## TiMo3S6Se2 [Pmm2]
rVV10 results
average DOS within approximately ±0.4 eV of the Fermi level: 0.406 states/eV per atom

## ScInGaN₃ [Cm, #8], neutral native gallium interstitial (Gaᵢ), supercell size: 36 atoms
r2SCAN meta-GGA results
calculated largest spacing between adjacent energy levels near the Fermi level: 0.673 eV
calculated E_LUMO − E_HOMO: 0.000 eV

## Ta₃Rh [Pm3̄n, #223]
DFT (PBEsol) results
average DOS within approximately ±0.4 eV of the Fermi level: 0.666 states/eV per atom

## fergusonite YNbO₄ [C2/c, #15], substitutional lanthanum impurity at the yttrium site (La_{Y}), site fraction 1/8
HSE06 hybrid DFT results
substitution energy E_sub: 0.5 eV

## WSnS2Te2 [Cm]
rVV10 results
wavenumber of the lowest-lying optical phonon at the Brillouin zone centre (negative if imaginary): 40.61 cm⁻¹

## HfZr2Zn3 [P4/mmm], (110) surface, 7.0 Å film
HSE06 hybrid DFT results
remark: doubtful: it includes the strain energy of another functional's geometry
surface energy γ: 1.9 J m⁻²

## CaCo₄Sn₆ (001) [I4̄2m, #121], film 4.6 angstroms in thickness
mBEEF results
remark: doubtful
average DOS within approximately ±0.2 eV of the Fermi level: 0.755 states/eV per atom

## Pt₄InP [P4/mmm, #123]
DFT-LDA results
average DOS within approximately ±0.4 eV of the Fermi level: 0.325 states/eV per atom

## Mg₅Ag₄Cu [P4/mmm, #123], neutral silver vacancy (V_{Ag}) (8-fold site), 40-atom cell, chemical potentials of the pure elements
DFT (PBEsol) results
formation energy: 0.9 eV

## GdNbO4 [C2/c], Ag substituting for Nb, 1 in 4
HSE06 hybrid DFT results
calculated largest spacing between adjacent energy levels near the Fermi level: 2.650 eV
calculated E_LUMO − E_HOMO: 1.946 eV
net spin magnetic moment per cell: 28 Bohr magnetons
largest on-site spin moment: 6.842 Bohr magnetons
lab value: undoped GdNbO4 (monoclinic fergusonite, C2/c): band gap 4.93 eV (powder, UV-vis diffuse reflectance)

## MgPb₂Se₃ (101̄0) [P3̄m1, #164], film 7.2 angstroms in thickness
DFT (PBEsol) results
surface energy γ: 0.5 J m⁻²

## Ti₆AlAs₂ [P31m, #157], neutral titanium vacancy (V_{Ti}) (11-fold site), 27-atom cell, chemical potentials of the pure elements
DFT (PBEsol) results
remark: doubtful: a label or description may not fit the structure that was computed
formation energy: 0.8 eV

## MgScZrIr [F4̄3m, #216]
r2SCAN meta-GGA results
volume per atom: 19 A^3/atom

## Nb₂WVS₈ [Pmm2, #25], neutral sulfur vacancy (Vac_{S}) (site 3 of 4), supercell size: 24 atoms
r²SCAN+D3(BJ) results
average DOS within approximately ±0.4 eV of the Fermi level: 0.506 states/eV per atom

## SbVO₄ [I4₁/a, #88]
DFT (PBEsol) results
calculated band gap: 1.2 eV

## Ca₂CdO₃, (001) slab, thickness ≈ 10 Å, indexed as {110} in the underlying cubic cell, Sr substituted for the outermost Ca
PBEsol+D4 results
ionisation energy: 2.8 eV

## ordered Ga₀.₂₅Al₀.₇₅P₀.₇₅As₀.₂₅ [Cm, #8], neutral copper interstitial (Cuᵢ), 32-atom cell, chemical potentials of the pure elements
DFT (PBEsol) results
formation energy: 1.7 eV

## SbSeCl [P2₁/m, #11], neutral selenium vacancy (V_{Se}), 24-atom cell, chemical potentials of the pure elements
rVV10 results
formation energy: 1.2 eV

## Sc₄FeGa₃ [P4/mmm, #123]
vdW-DF2 results
average DOS within approximately ±0.4 eV of the Fermi level: 0.507 states/eV per atom

## V2GaC [R3m]
MS-B86bl results
average DOS within approximately ±0.4 eV of the Fermi level: 0.527 states/eV per atom

## Ca4Pt3 [R-3m], neutral Pt interstitial, 28-atom cell
N12 results
average DOS within approximately ±0.4 eV of the Fermi level: 0.322 states/eV per atom

## Ga₄NP₂As [Cm, #8]
r²SCAN+D4 results
calculated band gap: 0.0 eV

## barite-type BaCrO₄
DFT (PBEsol) results
volume per atom: 15 A^3/atom
lab value: volume 15.38 Å³/atom (diffraction)

## YGa₃Al₂ (101̄0) [P3̄m1, #164], film 15.7 angstroms in thickness
DFT-LDA results
remark: doubtful: it includes the strain energy of another functional's geometry
surface energy γ: 1.2 J m⁻²

## CaLaGaS₄ [P2₁/m, #11]
HSE06 hybrid DFT results
volume per atom: 24 A^3/atom

## SrPdSi₃ [I4mm, #107]
HSE06 hybrid DFT results
average DOS within approximately ±0.4 eV of the Fermi level: 0.279 states/eV per atom

## LiLuTe₂ (112̄0) [R3̄m, #166], film 18.9 angstroms in thickness
DFT-LDA results
remark: doubtful: it includes the strain energy of another functional's geometry
surface energy γ: 0.7 J m⁻²

## Ti₃C₂N [C2/m, #12], substitutional molybdenum impurity at the titanium site (Mo_{Ti}) (site 2 of 2), site fraction 1/15
MACE-MPA-0 (machine-learned potential) results
substitution energy E_sub: 1.5 eV

## Pt₃TeSSe₄ [P3m1, #156], neutral sulfur vacancy (V_{S}), supercell size: 36 atoms
r²SCAN+D3(BJ) results
mean outward NN displacement Δr around the defect: 0.160 angstrom
maximum displacement of a host atom from its unrelaxed position: 0.330 angstrom

## Ti2NbVO8 [Imm2], (010) surface, 9.8 Å film
HSE06 hybrid DFT results
largest on-site spin moment: 1.565 Bohr magnetons

## NbRuNiAl [I4̄m2, #119], neutral ruthenium-on-niobium antisite defect (Ru_{Nb}), supercell size: 32 atoms
r2SCAN meta-GGA results
average DOS within approximately ±0.4 eV of the Fermi level: 0.591 states/eV per atom

## 6R-TaSe₂, substitutional hafnium impurity at the tantalum site (Hf_{Ta}) (site 2 of 2), with 25% hafnium
r²SCAN+rVV10 results
average DOS within approximately ±0.4 eV of the Fermi level: 0.488 states/eV per atom